Calculated properties

α-Li3BO3 by LDA -> ΔE_f -2.5 eV per atom
YPtSb (F-43m) by vdW-DF2 -> ΔE_f -1.2 eV per atom
T′-Nd2CuO4 (I4/mmm, no. 139) by optB86b-vdW -> ΔE_f -2.8 eV per atom
YNiAl2 (Cmcm, no. 63) by r2SCANh -> ΔE_f -0.7 eV per atom
PtCu3 (Pm-3m, no. 221) by LDA -> ΔE_f -0.1 eV per atom; vs measured: formation enthalpy -43.19 kJ/mol (powder, direct synthesis calorimetry)
A15 Nb3Pb (Pm-3n) by vdW-DF-cx -> ΔE_f 0.1 eV per atom; vs measured: formation enthalpy -41.6 kJ/mol, or -0.1078 eV/atom (high-temperature direct synthesis calorimetry)
TbPO4 (I41/amd, no. 141) by HSEsol -> ΔE_f -3.3 eV per atom; vs measured: formation enthalpy -1969 kJ/mol (powder, 298.15 K, oxide-melt solution calorimetry)
euclase (BeAlSiO4(OH)) by HSE06 -> ΔE_f -2.7 eV per atom; vs measured: formation enthalpy -2533 kJ/mol (euclase, 298 K)